Calculations on Hf3TiN4 (space group Pm-3m) with revPBE yield a formation energy from the elements of -1.57 eV atom⁻¹. Calculations on Cu1 F4 Mg1 Rb1 (space group P4/mmm) with PBEsol yield a computed E_gap of 0.00 eV. With PBE+D3(BJ), we obtain for anti-Ruddlesden-Popper Ba4Sb2O (space group I4/mmm) (-1.5% uniaxial strain along [110]) a computed direct band gap of 0.835 eV. With SevenNet-l3i5+D3(BJ) (machine-learned potential), we obtain for Hg1 Se2 Zn1 (space group P63mc) a formation energy from the elements of -0.38 eV atom⁻¹. Calculations on Hf1 O8 Ti3 (space group Immm) with r2SCAN yield a computed direct band gap of 2.533 eV. Calculations on Ba1 Cu2 O2 (space group I41/amd) with r2SCAN yield a lattice constant a of 5.726 angstrom, a crystallographic density Dx of 5.969 g/cm3, a mean NN distance of 1.992 angstrom and a longest Ba–neighbour distance in the first coordination sphere of 2.865 angstrom. Experiment gives it a = 5.722, c = 10.064 Å (diffraction). Calculations on Ag2 Ge1 Pb1 Te4 (space group Ama2) with LDA yield a computed E_gap of 0.56 eV. Calculations on Y2Pd2Pb (space group P4/mbm) with PET-OMat-S (machine-learned potential) yield an average volume per atom of 22.9 Å³ per atom. Experiment gives it a volume of 21.95 Å³/atom (diffraction). With r2SCAN, we obtain for Cd2 S1 Se2 Zn1 (space group I-4m2) (remark: without LO-TO splitting) a highest Γ-point phonon frequency of 272 cm⁻¹. With PBEsol, we obtain for HfZrN2 (space group P4/nmm) (-3.6% biaxial strain in the (110) plane, other dimensions held) a mean NN distance of 2.167 angstrom, a minimum distance from Zr to its nearest neighbors of 2.178 angstrom and a longest Zr–neighbour distance in the first coordination sphere of 2.259 angstrom. With r2SCAN, we obtain for Au2 Ti1 (space group I4/mmm) a magnetic moment of 0.18 μ_B/atom. With PBE, we obtain for N1 Ta2 (space group P63/mmc) a crystallographic density Dx of 15.33 g/cm3, a mean NN distance of 2.234 angstrom, a lattice constant a of 2.948 angstrom, a cell parameter along the c axis of 10.82 angstrom and a Ta-site bond length averaged over the 3 nearest neighbours of 2.234 angstrom. Experimentally, N1 Ta2 (phase not stated) has a density of 15.46 g/cm³ (300 K). Calculations on Fe3PtPd4Ni4 (space group Pmm2) (+1.5% shear strain between [100] and [010]) with PBE yield a density of states N(E) averaged over approximately EF ± 0.4 eV of 0.950 states/eV per atom, a near-EF spin polarization of -58.31 %, a largest local spin magnetic moment μ_spin of 3.202 Bohr magnetons, a strain energy Es of 0.951 meV/atom and a shear stress component of 1.562 GPa. With r2SCAN, we obtain for Cd1 In2 Te4 (space group Fmm2) a computed E_gap of 1.00 eV. When Cd1 In2 Te4 (I-4) is measured, the band gap is 1.15 eV (293 K, indirect, unpolarized, optical absorption). With PBEsol, we obtain for Ge3 Si5 (space group Cm) (+2% uniaxial deformation along [100]) a CBM effective mass of 0.28 m0. Calculations on La2Ni7 (space group R-3m) (+2% biaxial strain in the (0001) plane) with PBEsol yield an average volume per atom of 14.6 Å³ per atom. Measurements on unstrained La2Ni7 (P63/mmc) find a volume of 15.21 Å³/atom (diffraction).